DFT results

Formula; Symmetry; System; Theory; Remark; Result; expt.
niobium(IV) telluride; -; atomically thin sheet, both in-plane lattice constants changed by +1.2%; PBEsol+SOC; -; electronic density of states near the Fermi level (within about 0.2 eV) 1.015 states/eV per atom; -
cubic TiNbSnSrO₆; F4̄3m; biaxially strained by -1.5% in the (001) plane; WC; -; electronic density of states near the Fermi level (within about 0.2 eV) 0.252 states/eV per atom; -
FeNi; Pm-3m; -; GGA-PBEsol; -; "electronic density of states near the Fermi level (within about 0.2 eV) 1.570 states/eV per atom; mean carrier speed at the Fermi energy 2.430 10⁵ m/s; spin polarization P close to the Fermi level -81.56 %; largest atomic spin magnetic moment 2.742 μB"; FeNi (alloy, Fm-3m): ordered moment 2.6 μB (for Fe, neutron diffuse scattering)
Cd2Bi; P63/mmc; at 6 GPa; GGA-PBEsol; doubtful; electronic density of states near the Fermi level (within about 0.2 eV) 0.446 states/eV per atom; -
Tb3Al; Pm-3m; +2% uniaxial strain along [111]; GGA-PBE; -; "electronic density of states near the Fermi level (within about 0.2 eV) 4.260 states/eV per atom; mean carrier speed at the Fermi energy 0.760 10⁵ m/s; spin polarization P close to the Fermi level -72.64 %; largest atomic spin magnetic moment 5.738 μB; E_strained − E_unstrained 2.751 meV/atom; σ_uniaxial (tensile > 0) 1.605 GPa"; -
hexagonal WNbTe₄; P6̄m2; -; vdW-DF-cx; -; electronic density of states near the Fermi level (within about 0.2 eV) 0.597 states/eV per atom; -
WMoCu5Ir; Amm2; -; SCAN; -; electronic density of states near the Fermi level (within about 0.2 eV) 0.559 states/eV per atom; -
cubic Hg₃Tl; Pm3̄m; in the MgHg₃ lattice; r2SCAN meta-GGA; -; electronic density of states near the Fermi level (within about 0.2 eV) 0.244 states/eV per atom; -
orthorhombic Zn₃Cd₃C₂Te₂; Cmm2; -; LAK; -; electronic density of states near the Fermi level (within about 0.2 eV) 0.203 states/eV per atom; -
trigonal VNbN₂; P3m1; -; DFT-LDA; -; "electronic density of states near the Fermi level (within about 0.2 eV) 0.567 states/eV per atom; mean carrier speed at the Fermi energy 2.640 10⁵ m/s"; -
orthorhombic Ni₂Pd₄Si₃; Amm2; -; r2SCAN+rVV10; -; electronic density of states near the Fermi level (within about 0.2 eV) 0.219 states/eV per atom; -
tetragonal InSbTe₂; I4/mcm; in the InGaTe₂ lattice; GGA-PBEsol; doubtful; electronic density of states near the Fermi level (within about 0.2 eV) 0.468 states/eV per atom; -
cubic Co₄NbTi; F4̄3m; -; revPBE; -; "electronic density of states near the Fermi level (within about 0.2 eV) 1.472 states/eV per atom; spin polarization P close to the Fermi level -16.70 %; largest atomic spin magnetic moment 0.467 μB"; -
trigonal Nb₂S₃Se; P3m1; pressure: 1.5 GPa; GFN1-xTB (tight binding); -; electronic density of states near the Fermi level (within about 0.2 eV) 1.446 states/eV per atom; -
hexagonal VWAs₂Cl₂; P6̄m2; pressure: 4 GPa; vdW-DF-cx; -; electronic density of states near the Fermi level (within about 0.2 eV) 0.597 states/eV per atom; -
Ti₂SSe₃; -; atomically thin sheet, uniaxial ΔL/L_0 = +0.75% along the in-plane direction orthogonal to a shortest lattice vector; GGA-PBEsol; doubtful; electronic density of states near the Fermi level (within about 0.2 eV) 0.234 states/eV per atom; -
monoclinic SnCo₃Mo₃GeSi₂; Pm; -; WC; -; electronic density of states near the Fermi level (within about 0.2 eV) 0.868 states/eV per atom; -
hexagonal Cu₅Ca; P6/mmm; -; GGA-PBE; -; electronic density of states near the Fermi level (within about 0.2 eV) 0.420 states/eV per atom; -
MgGa5P4; R3m; -; DFT-LDA; -; electronic density of states near the Fermi level (within about 0.2 eV) 0.278 states/eV per atom; -
SrAl4; I4/mmm; -; PBE+D3(BJ); -; electronic density of states near the Fermi level (within about 0.2 eV) 0.229 states/eV per atom; -
β-NiZn; Pm-3m; -; GGA-PBE; -; "electronic density of states near the Fermi level (within about 0.2 eV) 0.604 states/eV per atom; mean carrier speed at the Fermi energy 4.396 10⁵ m/s; single-crystal elastic constant C11 137.0 GPa; single-crystal elastic constant C12 150.7 GPa; single-crystal elastic constant C44 104.5 GPa"; -
delta1-molybdenum mononitride; -; (0001) biaxial strain, ε_∥ = +2.4%, ε_⊥ = 0; rSCAN; -; "electronic density of states near the Fermi level (within about 0.2 eV) 0.569 states/eV per atom; mean carrier speed at the Fermi energy 6.030 10⁵ m/s; E_strained − E_unstrained 27.37 meV/atom; average in-plane stress (tensile positive) 17.53 GPa"; -
orthorhombic W₂GeSi₃; Amm2; biaxially strained by +1.5% in the (100) plane; GGA-PBEsol; -; "electronic density of states near the Fermi level (within about 0.2 eV) 0.139 states/eV per atom; E_strained − E_unstrained 9.751 meV/atom; average in-plane stress (tensile positive) 7.697 GPa"; -
hexagonal close-packed metallic lithium; -; -; GGA-PBE; -; "electronic density of states near the Fermi level (within about 0.2 eV) 0.489 states/eV per atom; mean carrier speed at the Fermi energy 7.891 10⁵ m/s"; -
MnPtNi6; P4/mmm; -; r2SCAN meta-GGA; -; "electronic density of states near the Fermi level (within about 0.2 eV) 1.051 states/eV per atom; spin polarization P close to the Fermi level -70.67 %; largest atomic spin magnetic moment 3.695 μB"; -
MnNiP; P-62m; -0.8% biaxial strain in the (0001) plane; GGA-PBE; -; "electronic density of states near the Fermi level (within about 0.2 eV) 0.596 states/eV per atom; spin polarization P close to the Fermi level -54.25 %; largest atomic spin magnetic moment 2.292 μB; E_strained − E_unstrained 1.259 meV/atom; average in-plane stress (tensile positive) -2.494 GPa"; -
WHfS₂Se₂; -; atomically thin sheet, in the HfZrS₂Se₂ lattice; WC; -; electronic density of states near the Fermi level (within about 0.2 eV) 0.731 states/eV per atom; -
SrAu2As2; P4/nmm; -; SCAN; -; electronic density of states near the Fermi level (within about 0.2 eV) 0.376 states/eV per atom; -
HfZr; P-6m2; at 1.5 GPa; GGA-PBEsol; -; "electronic density of states near the Fermi level (within about 0.2 eV) 0.896 states/eV per atom; mean carrier speed at the Fermi energy 3.055 10⁵ m/s"; -
trigonal Rh₂Ir; P3̄m1; biaxially strained by -2.4% in the (0001) plane; r2SCAN meta-GGA; -; electronic density of states near the Fermi level (within about 0.2 eV) 1.114 states/eV per atom; -
orthorhombic NbTiGe₂; Cmmm; -; GGA-PBEsol; -; electronic density of states near the Fermi level (within about 0.2 eV) 0.533 states/eV per atom; -
orthorhombic Bi₈AuPd; C222; -; rev-vdW-DF2; -; electronic density of states near the Fermi level (within about 0.2 eV) 0.575 states/eV per atom; -